Rb2HAsO4·2H2O (P21/c): calculated and measured properties

Volume. Calculations give 13.09 Å³/atom with DFT-r2SCAN. In the lab it is 12.97 Å³/atom (100 K, diffraction).